Computed values

With MACE-MPA-0 (machine-learned potential), we obtain for Li4Rh2MgPb in R3m, #160 an elastic constant C44 of 16.07 GPa, a Poisson's ratio (Hill average) of 0.334, a longitudinal speed of sound in a polycrystal of 3.683 km/s, a transverse speed of sound in a polycrystal of 1.840 km/s and an elastic Debye temperature of 243.5 K.
With PBE, we obtain for MnCoPd3Ni3 in P4mm, #99 (uniaxial [001] strain of +2%) a magnetic moment of 1.04 μB per atom.
With PW91, we obtain for NaBiTi2O6 in P4mm, #99 (remark: doubtful: it includes the strain energy of another functional's geometry) a formation energy of -2.46 eV per atom.
Calculations on a two-dimensional crystal of MoSeTe (in-plane strain: +1.2%, biaxial) with MACE-MPA-0 (machine-learned potential) yield an energy relative to the unstrained cell of 3.258 meV/atom and a mean in-plane stress, positive in tension of 1.243 N/m.
Measurements on CsCu2Br3 (Cmcm) find an optical gap of 3.89 eV (powder, photoluminescence excitation peak at room temperature). With HSE03, we obtain for CsCu2Br3 in Cmcm, #63 a calculated smallest direct gap of 2.811 eV.
Calculations on Sr2HgOsO6 in Fm-3m with MACE-MPA-0 (machine-learned potential) yield an elastic constant C11 of 180.0 GPa, an elastic constant C12 of 83.44 GPa and an elastic constant C44 of -515.0 GPa.
Calculations on SrAgSBr in P4/nmm with BLYP (remark: doubtful: it includes the strain energy of another functional's geometry) yield a formation energy of -1.34 eV per atom.
With PBEsol, we obtain for Cd2ZnS2Se in Imm2, #44 (uniaxial [010] strain of -1.2%) an energy relative to the unstrained cell of 0.720 meV/atom and a uniaxial stress, positive in tension of -0.729 GPa.
Calculations on TbY2O4Cl in P4/mmm, #123 with PBE yield a density of states within about 0.2 eV of the Fermi level of 0.672 states/eV per atom, a spin polarisation near the Fermi level of -94.82 % and a largest spin moment on one atom of 5.839 μB.
Calculations on NaIO2H2 in Cmcm, #63 (fixed NaIO2F2 cell) with LDA yield an electron effective mass of 0.70 electron masses.
With PBE, we obtain for Al4PAs3 in Pmm2, #25 (biaxially strained by +0.75% in the (001) plane) a calculated smallest direct gap of 1.423 eV.
With vdW-DF, we obtain for SnMoSe4 in P-6m2, #187 (at 6 GPa) a density of states at the Fermi level of 0.325 states/eV per atom.
Calculations on CdCuS2 in R3m with PBE yield a volume of 21.6 Å³ per atom.
With PBEsol, we obtain for ZrC in P6_3mc, #186 (fixed SnC cell) a lowest optical phonon at the zone centre (negative if imaginary) of 68.33 cm⁻¹.
With optB88-vdW, we obtain for Sn2SbAuTe5 in P3m1 (remark: doubtful: it includes the strain energy of another functional's geometry) a formation energy of -0.07 eV per atom.
Calculations on a sheet of TaSnTe4 with PBE (remark: without LO-TO splitting) yield a highest zone-center phonon of 169 cm⁻¹.
When Mg2Si (Fm-3m) is measured, the volume is 21.34 Å³/atom (diffraction). With r²SCAN, we obtain for Mg2Si in Fm-3m, #225 a volume of 21.1 Å³ per atom.
With PBEsol, we obtain for Ga3As2Sb in P2/m, #10 a volume of 20.2 Å³ per atom.
With PBEsol, we obtain for Ga5InN6 in R3, #146 a formation energy of -0.47 eV per atom.
With PET-OMAD-S+D3(BJ) (machine-learned potential), we obtain for HgSc2S4 in P-42m a volume of 23.9 Å³ per atom.
Calculations on LuBiGa2O6 in P4/mmm, #123 with PBEsol (remark: doubtful) yield a hole mass (harmonic mean over directions) of 1.106 m_e.
With PBE+D3(BJ), we obtain for Ga3Al3P5As in Pmm2, #25 a calculated band gap of 1.45 eV.
With optB88-vdW, we obtain for NbRu2IrO8 in Imm2, #44 a calculated band gap of 0.00 eV.
Calculations on Lu2Si3O9 in P6_3/mcm, #193 with LDA (remark: doubtful) yield a hole mass (harmonic mean over directions) of 3.229 m_e.